Calculations on RhCuAl2 [Cmme] with DFT-r2SCAN yield an incompressibility of 174 GPa.
Calculations on triclinic BaCoNb₂O₈ [P1̄, triclinic] with r2SCAN+U yield an incompressibility of 46 GPa.
Calculations on orthorhombic La₃Rh₂Ge₃ [Cmcm, orthorhombic] with DFT-r2SCAN yield an incompressibility of 78 GPa.
Calculations on cubic Li₂MgTl [Fm3̄m, cubic] with DFT-r2SCAN yield an incompressibility of 30 GPa.
Calculations on orthorhombic nickel monosilicide [Pmmn, orthorhombic] with DFT-r2SCAN yield an incompressibility of 185 GPa. Experimentally, it has a bulk modulus of 162 GPa (powder, 300 K, diamond anvil cell XRD to 44 GPa).
Calculations on hexagonal Y₃Ni₇B₂ [P6₃/mmc, hexagonal] with DFT-r2SCAN yield an incompressibility of 147 GPa.
With DFT-r2SCAN, we obtain for tetragonal Zr₂Pd₂Zn [P4/mbm, tetragonal] an incompressibility of 138 GPa.
With DFT-r2SCAN, we obtain for Zr3Cu4Al2 [C2/m] an incompressibility of 127 GPa.
Calculations on HfZr2Ga2 [P4/mbm] with DFT-r2SCAN yield an incompressibility of 122 GPa.
Calculations on La10S19 [P42/n] with DFT-r2SCAN yield an incompressibility of 75 GPa.
With DFT-r2SCAN, we obtain for tetragonal Ba₂AuAl₇ [P4mm, tetragonal] an incompressibility of 60 GPa.
With r2SCAN+U, we obtain for triclinic Cu₃CoF₈ [P1, triclinic] an incompressibility of 46 GPa.
With DFT-r2SCAN, we obtain for triclinic Na₆U₂Mo₄O₂₁ [P1̄, triclinic] an incompressibility of 42 GPa.
Calculations on monoclinic Sc₆SnP₂S₃ [C2/m, monoclinic] with DFT-r2SCAN yield an incompressibility of 90 GPa.
Calculations on rhombohedral barium hexafluoropalladate [R3̄m, rhombohedral] with DFT-r2SCAN yield an incompressibility of 57 GPa.
With DFT-r2SCAN, we obtain for defect stannite zinc thiogallate an incompressibility of 53 GPa.